Computed values

| Crystal | Space group | System | Theory | Remark | Result | measured |
|---|---|---|---|---|---|---|
| Nb2AlC | P63/mmc | fixed Nb2InC cell | PBEsol | - | average nearest-neighbor distance 2.394 angstrom; mean distance d_avg of the 12 nearest atoms from the Al site 3.067 angstrom | - |
| Rb2AsGeH | P21/m | - | SG4 | doubtful: the gap is so narrow that the bands may be inverted | electron effective mass m* 0.17 m0 | - |
| ordered AlAs0.875Sb0.125 | R3 | - | WC | doubtful: the gap is so narrow that the bands may be crossed or inverted | theoretical Eg (direct) 0.140 eV | - |
| HfCoSi | Pnma | - | revTPSS | - | density of electronic states g(E) within roughly 0.4 eV on either side of the Fermi level 0.669 states/eV per atom | - |
| β-indium monoselenide | P63/mmc | P63/mmc starting geometry | r2SCAN+D3(BJ) | - | cell volume per atom 30 Å³ per atom | - |
| C2H8BrN | C2/m | - | N12 | - | theoretical bandgap energy 5.0 eV | - |
| YMn3Ni2 | P6/mmm | - | PET-OMat-S (machine-learned potential) | not the ground state; without LO-TO splitting | highest phonon wavenumber at q = 0 (without LO–TO splitting) 285 1/cm | - |
| hafnium diselenide | R-3m | - | HSE06+D3 | - | theoretical Eg (direct) 2.246 eV; Voigt–Reuss–Hill shear modulus 14.95 GPa; VRH-averaged elastic modulus E 37.84 GPa; elastic constant C11 119.6 GPa; elastic constant C12 22.48 GPa; elastic constant C13 4.65 GPa | HfSe2 (1T, P-3m1): smallest direct gap 2.02 eV (reflectivity) |
| C2H7N3O2 | P-1 | - | optB88-vdW | - | theoretical bandgap energy 3.7 eV | - |
| FeCo4In5 | P4/mmm | - | PBEsol+DMFT | - | long-time d-shell moment in the paramagnet (maximum over sites) 2.124 Bohr magnetons; maximum instantaneous local moment of a d shell 2.458 Bohr magnetons | - |
| ordered Cd0.2Zn0.8Se | I-4m2 | - | PBEsol | - | cell volume per atom 23 Å³ per atom | - |
| Ti3S4Te2 | P-3m1 | -0.75% (0001) biaxial strain | r2SCAN+D3(BJ) | - | density of electronic states g(E) within roughly 0.2 eV on either side of the Fermi level 0.351 states/eV per atom; strain energy 1.138 meV/atom; mean in-plane stress σ∥ (positive = tensile) -1.046 GPa | - |
| Pb7SSe5Te | R3m | - | PBEsol | - | enthalpy of formation -0.5 eV atom⁻¹ | - |
| PdTlSe | C2/m | - | r2SCAN | - | Pd-site bond distance averaged over the first neighbor shell 2.487 angstrom | - |
| anatase hafnia | - | - | mBJ | - | theoretical Eg (direct) 6.395 eV | HfO2 (monoclinic, P21/c): smallest direct gap 5.61 eV (powder, 300 K, diffuse reflectance) |
| Ti3Ga | I4/mmm | - | PET-OMat-S (machine-learned potential) | - | enthalpy of formation -0.3 eV atom⁻¹ | - |
| Sr2CN2F2 | P-3m1 | - | r2SCAN | - | cell volume per atom 17 Å³ per atom | - |
| Al2B2PAs3 | Cm | - | PET-OMat-S (machine-learned potential) | without LO-TO splitting | highest phonon wavenumber at q = 0 (without LO–TO splitting) 629 1/cm | - |
| TaCu3 | Fm-3m | - | HSE06 | - | cell volume per atom 13 Å³ per atom | - |
| alpha-krypton difluoride | - | pressure: 1 GPa | HSE06+D3 | - | change in cell volume -8.160 % | - |
| Ac2HfN2S2 | I4/mmm | +1.5% uniaxial strain along [001] | r2SCAN | - | directionally averaged hole effective mass (harmonic mean) 0.385 m0; strain energy 1.914 meV/atom; uniaxial stress σ (positive in tension) 2.073 GPa | - |
| RbKZnTe | F-43m | - | r2SCAN | - | theoretical Eg (direct) 2.065 eV | - |
| CaZnCdWO6 | R3 | - | B3PW91 | - | theoretical bandgap energy 4.7 eV | - |
| RuPtCu2Al2 | Fmm2 | - | r2SCAN | - | theoretical density 9.484 g/cc; average nearest-neighbor distance 2.489 angstrom; a 4.831 angstrom; length of lattice vector b 9.436 angstrom; lattice constant c 7.332 angstrom; mean distance d_avg of the 13 nearest atoms from the Pt site 2.785 angstrom | - |